We ran LDA on Ca₂SnPtO₆ (calcium tin platinum oxide) (C2/m) and found that its mean atomic volume is 11.3 Å3/atom. When In2C3N6 (C2/m) is calculated with r2SCAN, the mean atomic volume is 11.6 Å3/atom. We ran PET-MAD-S 1.6 (machine-learned potential) on Mg₂AgSb (magnesium silver antimonide) (Fm3̄m) and found that its mean atomic volume is 21.0 Å3/atom. When CdIn₂GeN₄ (I4̄2m) is calculated with LDA, the mean atomic volume is 13.8 Å3/atom. When marcasite iron ditelluride is calculated with PET-OMAD-S (machine-learned potential), the mean atomic volume is 20.6 Å3/atom. In experiments on it, the volume is 21.44 Å³/atom (diffraction). When CuAg₃Si₂Se₆ (P1) (under 1.5 GPa) is calculated with r2SCAN, the mean atomic volume is 22.9 Å3/atom. When TaMo5 (P2/m) (-1% uniaxial strain along [100]) is calculated with WC, the mean atomic volume is 15.8 Å3/atom. We ran r2SCAN on intermetallic La₃Zn₂Ga (P4/mmm) ((100) biaxial strain, ε = +1.5%) and found that its mean atomic volume is 27.0 Å3/atom. When Hf2ZrGa3Al6 (Fmmm) is calculated with PET-MAD-S 1.6 (machine-learned potential), the mean atomic volume is 17.2 Å3/atom. We ran rev-vdW-DF2 on AuAlS₂ (gold aluminum sulfide) (Pccm) and found that its mean atomic volume is 22.3 Å3/atom. We ran r2SCAN on Al₃B₂P₃Sb₂ (R3m) and found that its mean atomic volume is 19.8 Å3/atom. When intermetallic ScRuCoIn (F4̄3m) is calculated with LDA, the mean atomic volume is 14.9 Å3/atom. When TiV₂CN₂ (I4mm) is calculated with PBEsol, the mean atomic volume is 8.9 Å3/atom. When Ca4PBiBrCl (P2/m) is calculated with r2SCAN, the mean atomic volume is 29.4 Å3/atom. When TiGeP2O (Cc) is calculated with r2SCAN, the mean atomic volume is 20.5 Å3/atom. We ran PET-OMat-S (machine-learned potential) on Li2Ta2SeS3 (P3m1) (+0.75% uniaxial strain along [1-100]) and found that its mean atomic volume is 16.5 Å3/atom. We ran PET-MAD-S 1.6+D3(BJ) (machine-learned potential) on Al₃NP₂ (P3m1) (under 10 GPa) and found that its mean atomic volume is 15.3 Å3/atom. We ran PBEsol on K₂ZnPbO₄ (potassium zinc lead oxide) (P2/m) and found that its mean atomic volume is 14.1 Å3/atom. When Mg₂KInS₄ (magnesium potassium indium sulfide) (I4̄2m) is calculated with MACE-MPA-0 (machine-learned potential), the mean atomic volume is 25.9 Å3/atom. When intermetallic SrMgZnGa₂ (I4̄m2) ((110) biaxial strain, ε = +1.5%) is calculated with rev-vdW-DF2, the mean atomic volume is 22.4 Å3/atom. We ran r2SCAN on HgGaAlTe₂Se₂ (C2) and found that its mean atomic volume is 29.6 Å3/atom. We ran PBEsol on intermetallic ZrAuIn (P6̄m2) and found that its mean atomic volume is 19.8 Å3/atom. When Pb2MgSSe2 (Imm2) (+0.75% uniaxial strain along [100]) is calculated with PBEsol, the mean atomic volume is 24.9 Å3/atom. We ran r2SCAN on CdZn3SeTe3 (R3m) (at 8 GPa) and found that its mean atomic volume is 25.4 Å3/atom. We ran LDA on Ba₂RuN₂ (barium ruthenium nitride) (I4/mmm) and found that its mean atomic volume is 21.3 Å3/atom. When InB3As4 (R3m) (at 10 GPa) is calculated with PET-OMAD-S (machine-learned potential), the mean atomic volume is 15.1 Å3/atom. We ran r2SCAN on W₄TaN₅ (tungsten tantalum nitride) (P6̄m2) and found that its mean atomic volume is 10.3 Å3/atom. When intermetallic TaAgCu₂ (P4/mmm) is calculated with OFR2, the mean atomic volume is 14.4 Å3/atom. We ran r2SCAN on intermetallic La₃CuGa₂ (P4/mmm) and found that its mean atomic volume is 26.0 Å3/atom. We ran r²SCAN+rVV10 on intermetallic RuRh₄Al₅ (P4/mmm) and found that its mean atomic volume is 13.1 Å3/atom. We ran PBEsol on NaAuS (sodium gold sulfide) (Cmcm) and found that its mean atomic volume is 22.8 Å3/atom. When 2H-SnS2 (P-3m1) is calculated with r²SCAN+rVV10, the mean atomic volume is 23.0 Å3/atom.